Simulation summary

We ran PBEsol on Cs2HgPo2 (No. 12) (+1.5% uniaxial strain parallel to [001]) and found that its strain energy is 0.372 meV per atom and its σ_uniaxial (tensile > 0) is 0.152 GPa. We ran PBEsol on Zr2MnRh (No. 123) (remark: doubtful: it relaxed to a cell whose proportions differ from the given one's by over 8%) and found that its mean density of states in a window of roughly ±0.4 eV centred on EF is 0.503 states/eV per atom. When YRu2Si2 (Fmmm) is calculated with MACE-MPA-0 (machine-learned potential), the ω_max(Γ) of the simulation cell is 373.9 cm^-1. When ZrVRu2 (P4/mmm) is calculated with PBEsol, the stiffness matrix element C13 is 200.2 GPa, the stiffness matrix element C33 is 267.7 GPa, the stiffness matrix element C44 is 56.12 GPa, the isotropic Poisson ratio (VRH) is 0.383, the polycrystalline longitudinal sound velocity is 5.626 km/s and the transverse elastic wave velocity in the polycrystal is 2.449 km/s. When monoclinic hafnium oxide (No. 14) ([100], [010] shear strain component = +4.5%) is calculated with PBEsol (remark: without LO-TO splitting), the ω_max(Γ) is 770 cm^-1. When unstrained HfO2 (monoclinic, P21/c) is measured, the highest zone-centre phonon is 774 cm⁻¹ (highest Raman-active mode, Raman spectroscopy). When zinc aluminum selenide (No. 111) (-0.75% uniaxial strain parallel to [110]) is calculated with HSE06 (remark: doubtful: the differences between the cells may be largely numerical noise or rounding), the strain energy is 0.086 meV per atom. When Li6AsBi (No. 187) is calculated with r2SCAN, the mean atomic volume is 18 Å3/atom. When NaHSe (Ama2) is calculated with r2SCAN, the mean atomic volume is 25 Å3/atom. When Sr2MgO2ClBr (No. 107) is calculated with r2SCAN, the ε(0) is 9. When In5N4As (Imm2) is calculated with r2SCAN, the ΔEf is 0.0 eV per atom. When CaAgMgSi2 (I-4m2) is calculated with MS-PBEl, the ΔEf is -0.3 eV per atom. We ran r2SCAN+D3(BJ) on As4S5 (P21/m) (at 1 GPa) and found that its cell length a is 7.026 Å, its b is 7.911 Å, its cell parameter along the c axis is 7.867 Å, its mass per unit volume is 3.561 g cm⁻³, its mean nearest-neighbour distance is 2.250 Å and its shortest As–neighbor distance in the first coordination shell is 2.243 Å. Measurements on As4S5 (P21/m) find a = 7.973, b = 8.096, c = 7.148 Å (single crystal, single-crystal X-ray diffraction, on the paper's own axes). Measurements on As4S5 (uzonite, P21/m) at ambient pressure find a density of 3.385 g/cm³.